DFT results

crystal	symmetry	case	method	remark	result	measured
Ge9Si	Imm2, orthorhombic	-	PET-OMat-S (machine-learned potential)	-	bulk modulus 58 GPa	-
Ba3Zr2HfO9	P-3m1	-	HSE06@PBE	-	computed smallest direct gap 5.334 eV	-
niobium molybdenum sulfide (NbMo3S8)	Pmm2, orthorhombic	+1.5% shear strain between [100] and [001]	DFT (LDA)	-	density of states within about 0.4 eV of the Fermi level 0.241 states/eV per atom; energy relative to the unstrained cell 1.022 meV/atom; shear stress 1.261 GPa	-
PtSSe	P6_3mc, hexagonal	-	DFT (LDA)	doubtful: it includes the strain energy of another functional's geometry	formation energy 0.0 eV per atom	-
tin carbide (SnC)	P6_3mc, hexagonal	-	RPBE	-	volume 17 Å³ per atom	-
beta-Si3N4	P6_3/m, hexagonal	started as P63	DFT (PBE)	-	computed smallest direct gap 4.475 eV	Si3N4 (Fd-3m): band gap = 5.05 eV
tantalum molybdenum sulfide (TaMo3S8)	Imm2, orthorhombic	+1% uniaxial strain along [001]	vdW-DF	-	volume 20 Å³ per atom	-
hafnium titanium oxide (HfTi3O8)	Pm, monoclinic	+2% biaxial strain in the (001) plane	DFT (PBEsol)	-	hole mass (harmonic mean over directions) 2.148 m_e; energy relative to the unstrained cell 1.752 meV/atom; mean in-plane stress, positive in tension 1.014 GPa	-
tin nitride (Sn3N4)	I-43d, cubic	-	DFT (PBE)	doubtful: the gap is so narrow that the bands may be inverted	mean electron effective mass 0.13 electron masses	-
C54-TiSi2	-	+1% uniaxial strain along [010]	DFT (LDA)	-	volume 14 Å³ per atom	unstrained TiSi2 (Fddd): volume = 14.14 Å³/atom (diffraction)
InAl2BP4	P3m1, trigonal	-	DFT (r2SCAN)	-	lattice constant a 3.774 Å; lattice constant c 12.68 Å; density 3.223 g/cm³; mean distance to the nearest neighbour 2.254 Å; shortest distance from Al to its first shell of neighbours 2.334 Å; longest distance from Al to its first shell of neighbours 2.380 Å	-
VSnSe4	P2/m	-	PBE+D3(BJ)	-	volume 22 Å³ per atom	-
BaIn2SbP	P6_3mc, hexagonal	-	DFT (PBE)	-	shear modulus (Hill average) 22.96 GPa; Young's modulus (Hill average) 57.11 GPa; elastic constant C11 66.42 GPa; elastic constant C12 21.49 GPa; elastic constant C13 22.37 GPa	-
Rb2KCrF7	P4/mbm	-	DFT (r2SCAN)	-	net magnetic moment 0.2 μB per atom	-
matlockite-type SrFI	-	-	SevenNet-0 (machine-learned potential)	doubtful: it relaxed to a cell whose proportions differ from the given one's by over 8%	volume 30 Å³ per atom	-
Al2PSb	P3m1, trigonal	-	PET-OMAD-S (machine-learned potential)	-	shear modulus (Hill average) 30.28 GPa; Young's modulus (Hill average) 78.24 GPa; elastic constant C11 102.6 GPa; elastic constant C12 44.73 GPa; elastic constant C13 35.86 GPa; elastic constant C33 126.5 GPa	-